{"formula": "orthorhombic CSnPb2", "sg": "Pmn21", "xc": "rev-vdW-DF2", "remark": "doubtful: it includes the strain energy of another functional's geometry", "energy of mixing from CPb3 and CSn3 in the Pmmn structure [meV/atom]": 30.24}
{"formula": "cubic Hf6PtSn", "sg": "Pm-3", "case": "Ag-for-Pt substitution (Ag_Pt), substituted fraction x = 1/4", "xc": "DFT-r2SCAN", "substitution energy [eV]": 2.30}
{"formula": "(11-20) rhombohedral BaIrGa2 surface", "sg": "R-3m", "case": "thickness t = 12.8 Å", "xc": "DFT-PBEsol", "density of states within about 0.2 eV of the Fermi level [states/eV per atom]": 0.675}
{"formula": "antiperovskite Co3ZnC", "case": "Cd-for-Zn substitution (Cd_Zn), 12.5% Cd doping", "xc": "DFT-r2SCAN", "density of states within about 0.4 eV of the Fermi level [states/eV per atom]": 0.783, "spin polarisation near the Fermi level [%]": -57.63, "net spin moment of the cell [μB]": 30.17, "largest spin moment on one atom [μB]": 1.365}
{"formula": "orthorhombic Al4PAs2Sb", "sg": "Amm2", "case": "neutral Al-site vacancy (V_Al) (next to 2 As and 2 P), 32-atom simulation cell", "xc": "DFT-PBEsol", "calculated widest gap near the Fermi level [eV]": 0.671, "calculated gap between filled and empty levels [eV]": 0.000}
{"formula": "(010) monoclinic Bi2AsS2 surface", "sg": "C2/m", "case": "thickness t = 8.1 Å", "xc": "DFT (LDA)", "electron affinity [eV]": 5.02}
{"formula": "MgMoO4", "sg": "C2/c", "case": "sheet, 1 layer", "measured": "bulk MgMoO4 (C2/m): band gap = 4.97 eV (single crystal, optical absorption edge)", "xc": "DFT (LDA)", "calculated band gap [eV]": 3.28}
{"formula": "monoclinic B7P4AsSb2", "sg": "Cm", "case": "neutral Li at an interstitial site (Li_i), relative to the pure elements, supercell of 42 atoms", "xc": "DFT-PBEsol", "defect formation energy [eV]": 1.22}